First-principles data

r2SCAN meta-GGA predicts that Ti3Ta2Si3 (Ama2) has an electronic density of states near the Fermi level (within about 0.4 eV) of 0.709 states/eV per atom.
GGA-PBE predicts that In5P2As2Sb (Imm2) (remark: doubtful) has a Debye temperature (elastic) of 241.1 K.
r2SCAN+rVV10 gives Hg(Al) in AlN2Sc (R-3m, no. 166) (sublattice concentration 1/8) a computed width of the largest electronic gap close to E_F of 0.412 eV and a computed HOMO-LUMO gap of 0.000 eV.
DFT-LDA predicts that an atomically thin sheet of α-GeSe (Pnma, no. 62) (2 ML) has an electron affinity (EA) of 3.8 eV. In the lab, GeSe (Pnma) shows an electron affinity of 4.27 eV (ionisation energy less the band gap).
PET-OMat-S (machine-learned potential) predicts that Cl6Cs2Ta (I4/mmm, no. 139) has a volume per atom of 33 Å3/atom. Experimentally, Cl6Cs2Ta (Fm-3m) has a volume of 30.10 Å³/atom (200 K, diffraction).
HSE06@PBE gives an atomically thin sheet of MoSSe (Cm, no. 8) (2 ML) an electron affinity (EA) of 3.8 eV.
r2SCAN meta-GGA predicts that Cl(F) (site 4 of 4) in Al2F9Ga (Cmmm, no. 65) (sublattice concentration 1/18) (remark: doubtful) has a length of lattice vector c of 3.656 Å.
MACE-MPA-0 (machine-learned potential) predicts that orthorhombic CoP has a volume per atom of 11 Å3/atom. When CoP (Pnma) is measured, the volume is 11.66 Å³/atom (diffraction).
r2SCAN meta-GGA gives the (11-20) surface of In2GaAl2As5 (R3m) (4.1 Å film) an electron affinity (EA) of 3.6 eV.
DFT-LDA predicts that rock-salt HfN (Fm-3m, no. 225) has a B_0 of 309 GPa. Experiment gives HfN (Fm-3m) a bulk modulus of 260 GPa.
GGA-PBEsol predicts that the (110) surface of L10 CoPt (P4/mmm) (5.6 Å film) (remark: doubtful) has a spin polarisation of the electronic states near the Fermi level of -63.64 %.
HSE06@PBE gives the (010) La2LiO6Ta surface (P21/c, no. 14) (film 5.8 angstroms in thickness) an IP of 6.3 eV.
DFT-LDA predicts that Ga2AlAs3 (Imm2) has a computed width of the largest electronic gap close to E_F of 0.716 eV and a computed HOMO-LUMO gap of 0.716 eV.
GGA-PBEsol gives Hf4CN2 (Cmme) an electronic density of states near the Fermi level (within about 0.4 eV) of 0.466 states/eV per atom.
MACE-MPA-0 (machine-learned potential) gives tetragonal rutile O2V (remark: doubtful: it relaxed to a cell whose proportions differ from the given one's by over 8%) a volume per atom of 10 Å3/atom. In the lab, it shows a volume of 9.77 Å³/atom (diffraction).
GGA-PBE gives antifluorite Mg2Sn (Fm-3m, no. 225) (remark: doubtful) an electronic density of states near the Fermi level (within about 0.2 eV) of 0.085 states/eV per atom.
DFT-LDA predicts that the (100) surface of orthorhombic ZnSiN2 (Pna21) (13.1 Å film) has an IP of 5.6 eV.
GGA-PBE gives the (010) HfO4Zr surface (Pmmn, no. 59) (film 5.4 angstroms in thickness) a computed minimum vertical band gap of 2.592 eV.
SevenNet-l3i5 (machine-learned potential) gives Ni3Pd2 (C2/m, no. 12) a Voigt–Reuss–Hill shear modulus of 54.60 GPa and an isotropic Young's modulus in the Voigt–Reuss–Hill (VRH) scheme of 149.0 GPa.
GGA-PBEsol gives the (010) N2TiZr surface (C2/m, no. 12) (film 9.3 angstroms in thickness) an average distance from each atom to its closest neighbor of 2.077 Å, a distance between the top and bottom atomic planes of the slab of 7.666 Å and a shortest interatomic distance of 1.975 Å.
GGA-PBE gives SnGeSb2Te5 (Cm) a volume per atom of 33 Å3/atom.
GGA-PBEsol predicts that Sc(Hf) in Fe2HfMoSb2 (R3m, no. 160) (sublattice concentration 1/4) has a unit-cell edge length a of 4.186 Å, a length of lattice vector c of 20.38 Å, an average distance from the impurity site to the 10 nearest atoms of 2.825 Å and a relative change in mean atomic volume of 0.135 %.
r2SCAN meta-GGA gives the (110) NaTl-type AlLi surface (film 11.2 angstroms in thickness) (remark: doubtful: it includes the strain energy of another functional's geometry) a surface formation energy of 0.8 J/m2.
GGA-PBE gives the (001) IrTe2 surface (C2/m, no. 12) (film 8.8 angstroms in thickness) (remark: doubtful: it includes the strain energy of another functional's geometry) a surface formation energy of 0.7 J/m2.